Calculated properties

Crystal & Symmetry & Functional & Result & measured \\
\hline
Ba7Pd2In2 & Cmmm, orthorhombic & r2SCAN & density of states at the Fermi level 0.90 per eV per atom & - \\
RbMnVI6 & C2, monoclinic & r2SCAN+U+rVV10 & average spin moment per Mn atom including induced moments 5 μ_B; average spin moment per V atom including induced moments 2 μ_B & - \\
TiSiO4 & F-43m, cubic & r2SCAN & electron density-of-states effective mass 8.5 m0; effective density of states in the conduction band at room temperature 6.2e+20 per cm³; ΔE to next CB 0.40 eV; hole mass 1.9 m0; valence-band density-of-states effective mass 11 m0; N_v at room temperature 9.6e+20 per cm³ & - \\
Ti7Nb3Ga3Sb3 & P-62m, hexagonal & r2SCAN & magnetic moment per atom 0.0 Bohr magnetons per atom & - \\
FePt2Cu & I4/mmm, tetragonal & r2SCAN & Fe-projected spin moment magnitude from a calculation with spin-orbit coupling 3.43 μ_B; Pt-projected spin moment magnitude from a calculation with spin-orbit coupling 0.33 μ_B; net spin moment μ_S from a spin-orbit calculation 4.01 μB per formula unit & - \\
Sc2NbZn & P4/mmm, tetragonal & r2SCAN & Sc 3d orbital occupancy per atom 2.0; E_F-referenced center of mass of the occupied Sc 3d partial DOS -1.45 eV; Nb 4d orbital occupancy per atom 4.4; E_F-referenced center of mass of the occupied Nb 4d partial DOS -1.44 eV; Zn 3d orbital occupancy per atom 9.9; E_F-referenced center of mass of the occupied Zn 3d partial DOS -7.35 eV & - \\
Zn3Ga3Al & P63/m, hexagonal & r2SCAN & width of the hyperbolic frequency range 0.00 eV; interband ε_2 averaged over 800–2500 nm 110 & - \\
C13H16N4O3 & P-1 & r2SCAN+rVV10 & E_f -0.2 eV/atom & - \\
CsSbO2 & C2/c & r2SCAN & stiffness coefficient c11 37.9 GPa; stiffness coefficient c12 15.9 GPa; stiffness coefficient c13 27.5 GPa; stiffness coefficient c22 20.5 GPa; stiffness coefficient c23 19.9 GPa; stiffness coefficient c33 79.5 GPa & - \\
YTi2CoIr & I4mm, tetragonal & r2SCAN & unscreened Drude plasma energy 3.15 eV; minimum unscreened plasma energy over polarizations 3.06 eV; lowest plasmon energy 12.93 eV; solar absorptance at zero transmittance 46 %; T_vis of a 10 nm film 25 %; width of the hyperbolic frequency range 0.00 eV & - \\
Sc(IO3)3 & R-3, rhombohedral & r2SCAN with spin–orbit coupling & SOC-corrected r2SCAN band gap 4.22 eV & Sc(IO3)3 (P63): band gap 4.52 eV (UV-vis-NIR optical absorption edge) \\
SrFeSbO5 & C2/c, monoclinic & r2SCAN+U & Fe 3d orbital occupancy per atom 5.7; Fe 3d-band center vs. VBM (occupied states) -4.99 eV; Sb 5s orbital occupancy per atom 0.7; Sb 5s-band center vs. VBM (occupied states) -8.12 eV; Sb 5p orbital occupancy per atom 1.0; Sb 5p-band center vs. VBM (occupied states) -4.71 eV & - \\